First-principles data

DFT (PBEsol) gives NiO (nickel monoxide) (No. 166) (remark: doubtful) an incompressibility of 237 GPa. When it is measured, the bulk modulus is 203 GPa (powder, synchrotron x-ray diffraction to 8 GPa).
SevenNet-0+D3(BJ) (machine-learned potential) predicts that ordered Hf0.5Zr0.5GeO4 (No. 21) has an incompressibility of 172 GPa.
DFT (PBEsol) predicts that As1 Ca2 H1 (No. 123) has an incompressibility of 46 GPa.
DFT (PBEsol) predicts that CsCl-type ruthenium monosilicide (No. 221) has an incompressibility of 278 GPa.